DFT results

mBEEF run on tetragonal SrCuO2 finished: density of states within about 0.4 eV of the Fermi level = 0.182 states/eV per atom
optPBE-vdW run on LaCu2GeSi [I4mm], In_Si, 1/5 substitution (remark: doubtful: it includes the strain energy of another functional's geometry) finished: substitution energy = 0.76 eV
GAM run on hexagonal nickel nitride(11-20) surface, slab thickness = 4.5 Å finished: work function = 4.47 eV
MS-PBEl run on Hf2BTe [R-3m], neutral Te vacancy, 28-atom cell, from the pure elements (remark: doubtful: it includes the strain energy of another functional's geometry) finished: defect formation energy = 2.47 eV
DFT-PBEsol run on chromium disilicide(001) surface [Fddd], slab thickness = 10.5 Å finished: work function = 4.57 eV [experiment: CrSi2 (C40, P6222): work function = 3.9 eV]
DFT-PBEsol run on Fe3RuCoNi2 [Amm2] finished: net moment = 1.58 μB per atom
DFT-r2SCAN run on SnO [P212121] finished: volume = 19.7 Å³ per atom [experiment: SnO (P4/nmm): volume = 17.48 Å³/atom (diffraction)]
DFT-PBEsol run on HfTiN2 [P6_3/mmc] finished: lowest optical phonon at the zone centre (negative if imaginary) = 75.49 cm⁻¹
SevenNet-0 (machine-learned potential) run on TaPt2(001) surface [Pnma], slab thickness = 8.5 Å finished: surface energy = 1.55 J/m²
DFT-HSE06 run on lithium azide(11-20) surface [R-3m], slab thickness = 4.9 Å finished: theoretical smallest direct gap = 5.120 eV
DFT-HSE06 run on La2Zr2O5Te2 [I4/mmm], V_O^0 (4-fold site), supercell size: 33 atoms, reference: pure elements (remark: doubtful: it includes the strain energy of another functional's geometry) finished: defect formation energy = 6.48 eV
DFT-HSE06 run on Al3N2As [P6_3mc], Zn_Al (next to 4 N), 1/24 substitution finished: density of states within about 0.4 eV of the Fermi level = 0.061 states/eV per atom